formula & symmetry & system & theory & remark & result & observed \\
\hline
Co2 Fe1 Pt5 & Cmmm & - & EAM (force field) & - & VRH shear modulus G 70.36 GPa; E_VRH 193.2 GPa; Hill-averaged Poisson ratio 0.373; polycrystalline longitudinal sound velocity 4.410 km/s; S-wave velocity of the polycrystalline material 1.987 km/s; θ_D from elastic constants 281.0 K & - \\
S4 Sc1 Y3 & Pm-3m & - & AM05 & - & calculated band gap 0.00 eV & - \\
Ag1 Li1 Na2 O2 & I4/mmm & - & r2SCAN meta-GGA & doubtful & hole eff. mass (directional harmonic avg.) 2.115 m_0 & - \\
Ni1 Ru2 & Pnma & on the lattice of Co2Ni & vdW-DF-C09 & - & mean density of states in a window of roughly ±0.4 eV centred on E_F 0.936 states/eV per atom & - \\
Ba1 Ga2 Hf1 O6 & R-3 & - & DFT (PBEsol) & - & mean atomic volume 14.9 Å³ per atom & - \\
Fe4 Re1 V1 & F-43m & +2% biaxial strain in the (001) plane & MACE-MPA-0 (machine-learned potential) & - & energy relative to the unstrained structure 10.23 meV atom⁻¹; average in-plane stress (tensile positive) 6.550 GPa & - \\
Ge1 In1 Mg2 Sr1 & I4mm & at 3 GPa & DFT (PBEsol) & - & mean atomic volume 23.5 Å³ per atom & - \\
C1 Ge1 La1 Mo2 Si1 & P4mm & - & vdW-DF2 & - & E_form -0.34 eV per atom & - \\
Mn2 Nb1 Zr1 & I41/amd & spins alternating (110) planes & r2SCAN meta-GGA & - & calculated band gap 0.00 eV & - \\
MgTiCl6 & P-3 & - & HSE06 hybrid DFT & - & ΔE vs. R-3 order -39.43 meV atom⁻¹ & - \\
Cd2 Cl12 K1 Rb1 Rh2 & C2 & - & r2SCAN meta-GGA & - & mass per unit volume 3.144 g/cc; average distance from each atom to its closest neighbor 2.476 Å; lattice parameter along the a axis 15.52 Å; b lattice parameter 11.28 Å; c lattice constant 6.514 Å; ∠(a, c) of the conventional cell 114.7 degrees & - \\
Cr1 In1 O4 & P-3m1 & - & DD-r²SCANH & - & calculated band gap 3.90 eV & - \\
Cu6 Ni1 & R-3m & - & DFT (PBEsol) & - & mean density of states in a window of roughly ±0.2 eV centred on E_F 0.375 states/eV per atom & - \\
Ag1 Ir6 Pt1 & P4/mmm & - & BEEF-vdW & - & E_form 0.29 eV per atom & - \\
Ni5 Rh4 Ru2 & P-1 & - & MACE-MPA-0 (machine-learned potential) & - & VRH shear modulus G 108.8 GPa; E_VRH 283.4 GPa; Hill-averaged Poisson ratio 0.302; polycrystalline longitudinal sound velocity 6.001 km/s; S-wave velocity of the polycrystalline material 3.193 km/s; θ_D from elastic constants 453.7 K & - \\
Sr2MnWO6 & P21/c & +1.6% biaxial strain in the (100) plane & HSE06 hybrid DFT & not the ground state & calculated band gap 2.72 eV & - \\
Co1 Ni4 Pt3 & Imm2 & -1% biaxial strain in the (100) plane & r2SCAN meta-GGA & - & mean atomic volume 12.5 Å³ per atom & - \\
Nb4Pt5Pd & P4/mmm & - & r2SCAN meta-GGA & - & mean atomic volume 16.0 Å³ per atom & - \\
Mg2 Mn2 S3 Se1 & Cm & +3% uniaxial strain along [001] & HSE06 hybrid DFT & - & mean atomic volume 23.5 Å³ per atom & - \\
BeZn5S5Se & P3m1 & - & DFT (PBEsol) & - & conduction-band effective mass 0.18 m_0 & - \\
S2 Se1 Te3 Zn6 & P1 & at 2 GPa & r2SCAN meta-GGA & - & mean atomic volume 23.5 Å³ per atom & - \\
C7H8S & P21 & at 2 GPa & r²SCAN+rVV10 & - & mean atomic volume 9.0 Å³ per atom & - \\
O3 Ru1 Sr1 & I4/mcm & at 1.5 GPa & r2SCAN meta-GGA & - & lattice parameter along the a axis 5.507 Å; c lattice constant 7.975 Å; mass per unit volume 6.500 g/cc; average distance from each atom to its closest neighbor 2.097 Å; minimum first-shell distance around Sr 2.555 Å; longest Sr–X distance (X = first-shell neighbor) 3.040 Å & O3 Ru1 Sr1 (orthorhombic, Pnma) at ambient pressure: density 6.484 g/cm³ \\
ordered Rb0.8Na0.2I & Immm & - & DFT (PBEsol) & - & hole eff. mass (directional harmonic avg.) 1.190 m_0; VRH shear modulus G 5.58 GPa; E_VRH 14.43 GPa; Hill-averaged Poisson ratio 0.293; polycrystalline longitudinal sound velocity 2.285 km/s & - \\
Hf4C2AsSe & P-6m2 & -1.5% biaxial strain in the (0001) plane & r2SCAN meta-GGA & - & mean atomic volume 15.4 Å³ per atom & - \\
CH3N3O2S & P-1 & +1% uniaxial strain along [001] & r²SCAN+D3(BJ) & - & mean atomic volume 11.1 Å³ per atom & unstrained CH3N3O2S (P-1): volume 11.45 Å³/atom (120 K, diffraction) \\
AgGaS2 & R-3m & - & SCAN0 & - & calculated direct band gap 3.383 eV & AgGaS2 (I-42d): band gap 2.73 eV \\
Br6 Cs1 Ta1 & R-3 & - & r2SCAN meta-GGA & - & conduction-band effective mass 1.09 m_0 & - \\
Rh4Fe & R-3m & at 4 GPa & r2SCAN meta-GGA & - & magnetization M 0.67 μ_B/atom & - \\
C1 Ge7 & Pmm2 & +3% biaxial strain in the (010) plane & DFT (PBEsol) & - & mean atomic volume 20.7 Å³ per atom & - \\
In4 Ni3 Sn1 & P4mm & - & WC & - & calculated band gap 0.00 eV & - \\
Hg1 Pb1 Y1 & P63mc & - & MACE-MPA-0 (machine-learned potential) & doubtful: it relaxed to a cell whose proportions differ from the given one's by over 8% & C11 57.30 GPa; C12 58.32 GPa; C13 39.05 GPa; C33 44.33 GPa; C44 17.50 GPa & - \\